Simulation summary

lithium gallate [I41/amd, no. 141] was studied in DFT-HSE06, where its calculated Eg^dir equals 5.69 eV and its calculated fundamental gap including spin–orbit effects equals 5.37 eV. In the lab, LiGaO2 (Pna21) shows a band gap of 5.6 eV (powder, optical band gap) and a band gap of 5.2 eV.